Computed values

PtNiCu6 in P4/mmm, Ga_Ni, 1/4 substitution by SevenNet-l3i5 (machine-learned potential) → energy of substitution -0.36 eV
InGaSe2 in P-6m2, Pb substituting for In, 1 in 8 by r2SCAN+D3(BJ) (remark: doubtful: the moment doesn't fit the electron count, so bands are partly filled on this k-mesh) → net spin magnetisation per cell 0.778 μB, maximum local spin moment 0.142 μB
Na3AsS4 in P-421c, (001) slab, t_film = 10.8 Å by PET-OMat-S+D3(BJ) (machine-learned potential) → surface energy σ 0.46 J/m²
Ge2Sc2SeTe4 in Cm by HSE → theoretical bandgap 1.08 eV
Li3Mg3Ag2 in Amm2, In_Li (site 1 of 2), 1/12 substitution by GGA-PBEsol → lattice parameter a 4.801 Å, length of lattice vector b 5.884 Å, length of lattice vector c 10.28 Å, mean distance between the dopant and its 12 nearest neighbours 2.967 Å, atomic volume change ΔΩ/Ω_0 0.647 %
MgZn2O3 in P21, neutral Zn-on-Mg antisite, 24-atom cell by r2SCAN+rVV10 → theoretical widest band gap in the vicinity of the Fermi level 1.704 eV, theoretical occupied-unoccupied gap 1.704 eV; vs measured: MgZn2O3 (alloy, P63mc): band gap = 3.99 eV (film, optical transmission)
WRuO4 in Cmmm by GGA-PBE → V/N 11.1 A^3/atom
Ti4MoN5 in C2/m, (100) slab, t_film = 17.2 Å by PET-MAD-S 1.6 (machine-learned potential) → surface energy σ 2.81 J/m²
CoSi2, (110) film, about 10 Å thick, with W for the outermost Co by GGA-PBEsol → electron work function 4.91 eV
VCo2NiSi2 in P21/m, (010) slab, t_film = 7.1 Å by r²SCAN (remark: doubtful: it includes the strain energy of another functional's geometry) → surface energy σ 2.59 J/m²
InBAl2Sb2P2 in Pmm2 by SevenNet-0 (machine-learned potential) → V/N 23.1 A^3/atom
TaNbAsP in Imm2 by PW91 → near-Fermi-level density of states (DOS, window half-width ≈ 0.2 eV) 0.151 states/eV per atom, mean Fermi velocity ⟨v_F⟩ 3.308 10⁵ m/s